{"formula": "CuInTe2", "sg": "I-42d, tetragonal", "case": "-1% uniaxial strain along [100]", "xc": "SCAN+rVV10", "strain energy per atom [meV atom⁻¹]": 0.474, "applied uniaxial stress (σ > 0 for tension) [GPa]": -0.390}
{"formula": "HfTiMo2", "sg": "P4/mmm", "xc": "OFR2", "V/N [Å³/atom]": 16.7}
{"formula": "MgSiN2", "sg": "I-42d, tetragonal", "case": "at 15 GPa", "xc": "r²SCAN", "remark": "without LO-TO splitting", "highest Γ-point phonon frequency [cm^-1]": 947, "experiment": "MgSiN2 (wurtzite-derived orthorhombic, Pna21) at ambient pressure: highest zone-centre phonon = 1026 cm⁻¹ (powder, Raman)"}
{"formula": "MgCuZn2Se4", "sg": "I-42m, tetragonal", "xc": "r²SCAN", "a [Å]": 5.646, "c lattice constant [Å]": 11.55, "mass per unit volume [g/cm³]": 4.823, "⟨dNN⟩ [Å]": 2.431, "mean nearest-neighbour (NN) distance of zinc for a coordination number of 4 [Å]": 2.450}
{"formula": "MnFeZnAl3", "sg": "I4/mmm, tetragonal", "xc": "PBEsol", "mass per unit volume [g/cm³]": 5.603, "⟨dNN⟩ [Å]": 2.502, "a [Å]": 4.151, "c lattice constant [Å]": 17.69, "avg. NN distance at the Zn site (12 neighbors) [Å]": 2.769}
{"formula": "CaTeF6", "sg": "C2/m, monoclinic", "xc": "PBEsol", "total (electronic + ionic) dielectric constant": 6.7}
{"formula": "RbCsAg3AuAs2", "sg": "Cm, monoclinic", "case": "on the lattice of RbCsAg3AuP2", "xc": "r²SCAN", "remark": "without LO-TO splitting", "highest Γ-point phonon frequency [cm^-1]": 359}
{"formula": "Mg4IrCu", "sg": "I422", "xc": "LDA", "V/N [Å³/atom]": 17.2}
{"formula": "DyCoSi3", "sg": "I4mm, tetragonal", "case": "on the lattice of DyIrSi3", "xc": "HSE12s", "electronic DOS in a window of about ±0.2 eV centered on the Fermi energy [states/eV per atom]": 0.251, "spin polarization ratio near the Fermi energy [%]": -9.81, "maximum site-projected spin moment [Bohr magnetons]": 5.087}
{"formula": "Ca2RuIrGaSi", "sg": "Pmm2, orthorhombic", "case": "+6.75% shear strain between [010] and [100]", "xc": "PBEsol", "remark": "without LO-TO splitting", "highest Γ-point phonon frequency [cm^-1]": 366}
{"formula": "Sn4SSeTe2", "sg": "R-3m, rhombohedral", "xc": "LDA", "elastic constant C44 [GPa]": 53.94, "νH": 0.242, "speed of sound (longitudinal, polycrystalline) [km s⁻¹]": 3.959, "S-wave velocity of the polycrystalline material [km s⁻¹]": 2.310, "elastic Debye temperature θD [K]": 253.5}
{"formula": "NaCl-type InAs", "case": "-3% uniaxial strain along [110]", "xc": "PBEsol", "remark": "without LO-TO splitting", "highest Γ-point phonon frequency [cm^-1]": 132, "experiment": "unstrained InAs (F-43m): highest zone-centre phonon = 216.3 cm⁻¹ (Raman line scan)"}
{"formula": "In2GaAl2P5", "sg": "I-4m2, tetragonal", "xc": "r²SCAN", "V/N [Å³/atom]": 22.4}
{"formula": "RbVSe2", "sg": "I-4m2, tetragonal", "xc": "WC", "net spin moment [μ_B/atom]": 0.50}
{"formula": "Li2O", "sg": "Pnma", "case": "+2.4% biaxial strain in the (001) plane", "xc": "PBEsol", "V/N [Å³/atom]": 7.9, "experiment": "unstrained Li2O (Fm-3m): volume = 8.26 Å³/atom (diffraction)"}
{"formula": "Y3Te2Se", "sg": "P-3m1", "xc": "PBEsol", "a [Å]": 4.188, "c lattice constant [Å]": 10.42, "mass per unit volume [g/cm³]": 6.305, "⟨dNN⟩ [Å]": 2.938}
{"formula": "BaCa3H4N4", "sg": "I4mm, tetragonal", "xc": "r²SCAN", "harmonic mean of the directional hole effective masses [m₀]": 1.066, "Γ-point frequency of the computational cell's topmost phonon branch [cm^-1]": 3523}
{"formula": "Ta6C5", "sg": "C2/m, monoclinic", "xc": "r²SCAN", "minimum first-shell coordination distance d_min of C [Å]": 2.129, "longest C–X distance (X = first-shell neighbor) [Å]": 2.253}
{"formula": "SrAl2Te4", "sg": "P4/nbm, tetragonal", "xc": "r²SCAN", "heat of formation [eV atom⁻¹]": -1.02}
{"formula": "SiGe3Cl8", "sg": "Pm", "xc": "LDA", "harmonic mean of the directional hole effective masses [m₀]": 0.548, "Γ-point frequency of the computational cell's topmost phonon branch [cm^-1]": 596.4, "mixing energy relative to SiCl2 and GeCl2 in the Pnma structure [meV atom⁻¹]": 1.338}
{"formula": "MgSc2ZrO6", "sg": "R3, rhombohedral", "xc": "HSE06", "calculated E_gap [eV]": 6.13}
{"formula": "AuPdCuSn", "sg": "I-4m2", "xc": "r²SCAN", "lowest zone-center optical phonon frequency (negative if imaginary) [cm^-1]": 67.39}
{"formula": "NaYS2", "sg": "R3m", "xc": "AM05", "remark": "doubtful: it includes the strain energy of another functional's geometry", "heat of formation [eV atom⁻¹]": -1.77}
{"formula": "TiTaZn4", "sg": "P4/mmm, tetragonal", "xc": "HSE06", "V/N [Å³/atom]": 15.3}